Computed values

ordered Cd0.6Hg0.4S in Imm2, no. 44; r²SCAN; volume: 25.7 Å³ per atom
Ca4Co3Ir3Pb2 in R-3m, +1% biaxial strain in the (0001) plane; r²SCAN; volume: 19.9 Å³ per atom
thiourea (CH4N2S) in Pnma; r²SCAN+D3(BJ); volume: 10.4 Å³ per atom; vs experiment: volume 11.27 Å³/atom (diffraction)
beta-GaSe, -1% [0001] uniaxial strain; HSE06+D3; volume: 24.9 Å³ per atom; vs experiment: unstrained GaSe (P63/mmc): volume 24.13 Å³/atom (diffraction)
HfTi3Si2Ge2 in Pm, +0.5% uniaxial strain along [001]; GGA-PBEsol; volume: 15.7 Å³ per atom
Co3Si in Pm-3m, no. 221, magnetic moments reversed on every other (111) plane; r²SCAN; volume: 10.7 Å³ per atom
HgCd5S4Te2 in P3m1, no. 156; r²SCAN; volume: 28.6 Å³ per atom
Nb4GaC3 in P63/mmc, no. 194, (0001)-plane biaxial strain: -0.8%; PET-MAD-S 1.6 (machine-learned potential); volume: 12.9 Å³ per atom
XeF4 in I4/m, no. 87, at 4 GPa; HSE06+D3; volume: 14.0 Å³ per atom
CuP2MoSe6 in C2, no. 5; rev-vdW-DF2; volume: 22.6 Å³ per atom
ScCuPb in P63mc, no. 186; GGA-PBEsol; volume: 19.5 Å³ per atom
ilmenite-type CaSnO3; PET-OMat-S (machine-learned potential); volume: 13.9 Å³ per atom; vs experiment: volume 13.29 Å³/atom (diffraction)